MgAl6As4Se4 (space group I-42m, no. 121) by r2SCAN+rVV10 → ρ 3.73 g cm⁻³, energy above the convex hull of competing phases 13 meV/atom, cohesive energy 4.00 eV per atom
K3CuS2 (space group R-3c) by r2SCAN+rVV10 → volume 29.8 A^3/atom
LiSbO3 (space group Pnna, no. 52) by r2SCAN → bulk modulus B_0 116 GPa
Ru2B (space group P-6m2, no. 187) by r2SCAN → theoretical energy band gap 0.00 eV
Zr6C2N (space group C2/m, no. 12) by r2SCAN → total magnetic moment per atom 0.00 Bohr magnetons per atom
Ga2AlN3 (space group Cmc2_1, no. 36) by HSE06 → theoretical energy band gap 3.94 eV [experimental value: Ga2AlN3 (alloy, P63mc): band gap 4.09 eV (film, photoluminescence peak)]
BaAg2SiTe4 (space group I-42m) by r2SCAN → E_form -0.63 eV per atom
Na7O2(PO4) (space group P2_13, no. 198) by r2SCAN → E_form -1.89 eV per atom
MnI2 (space group P-3m1, no. 164), scheme: MBD-FI, parts: layers by HSE06 without dispersion (on r2SCAN+rVV10's structures) → HSE06 exfoliation energy without dispersion correction -1.3 meV Å⁻²
ReTeSeCl4 (space group I-4, no. 82) by HSE06+D3 → E_form -0.67 eV per atom
Zn2Ti3Ta2O13 (space group P-1, no. 2) by r2SCAN → shear modulus of elasticity 73 GPa, Young's modulus 192 GPa
Cs4Zr5O12 (space group P-3m1, no. 164) by r2SCAN+rVV10 → Wulff-averaged surface energy 0.54 J/m², Wulff area fraction of the main facet family 46 %, flatness of the equilibrium crystal shape 2.01, elongation of the equilibrium crystal shape 1, Wulff shape sphericity Ψ 0.80, energy of formation of a 5 nm nanocrystal -3.062 eV per atom
YO (space group P-3m1, no. 164) by r2SCAN → ρ 4.61 g cm⁻³, energy above the convex hull of competing phases 77 meV/atom, cohesive energy 6.63 eV per atom
In2Se7 (space group P212121) by r2SCAN+rVV10 → total magnetic moment per atom 0.00 Bohr magnetons per atom
Ba7MgIr8F48 (space group P1, no. 1) by r2SCAN → bulk modulus B_0 37 GPa
antiperovskite Ba3SnO (space group Pm-3m), (210) surface by r2SCAN+rVV10 → electron work function 2.41 eV